Calculated properties

CuPt-ordered InGaSb2 in R3m, (11-20) surface, 11.2 Å film | PBE0+D4 | theoretical energy gap: 1.64 eV [measured: bulk Ga0.5In0.5Sb (alloy, F-43m): band gap 0.34 eV]
indium gallium phosphide (In4GaP5) in R3m, no. 160, (11-20) surface, 8.2 Å film | HSE06+D3(BJ)-ATM | theoretical energy gap: 2.03 eV [measured: bulk Ga0.2In0.8P (alloy, F-43m): band gap 1.54 eV (single crystal, 300 K, direct, absorption)]
hexagonal perovskite Cl3NiRb | rSCAN | theoretical energy gap: 2.11 eV
Cl2Cu2P2W in Fmm2, no. 42, sheet, 4 layers | PBE0 (remark: doubtful: the step to a band edge, which was taken from another method's bands, may not hold here) | theoretical energy gap: 0.00 eV
monoclinic InSe, sheet, 2 layers | r2SCAN+rVV10 | theoretical energy gap: 1.83 eV [measured: InSe (R3m): band gap 1.39 eV (nanostructure, 7 layers, 300 K, Photoluminescence)]
aluminum chloride (AlCl3) in C2/m, no. 12, sheet, 4 layers | PBE0@PBE | theoretical energy gap: 7.50 eV
α-quartz O2Si | PBE0@PBE | theoretical energy gap: 8.44 eV [measured: band gap 8.9 eV (α-quartz)]
hcp Cd in P63/mmc, (0001) surface, 10.6 Å film | DFT-PBE | theoretical energy gap: 0.00 eV [measured: bulk Cd (P63/mmc): band gap 0 eV (a metal, no gap)]
Hg2SeTe in Pmc21, no. 26, (110) surface, 7.7 Å film | DFT-HSE06 | theoretical energy gap: 1.28 eV
N2OScTa in Cmmm, no. 65 | HSEsol | theoretical energy gap: 2.45 eV
Al5As5GaP in Pm, no. 6 | vdW-DF-C09 | theoretical energy gap: 1.36 eV
scheelite-type INaO4, (001) surface, 8.8 Å film | PBE0@PBE | theoretical energy gap: 5.20 eV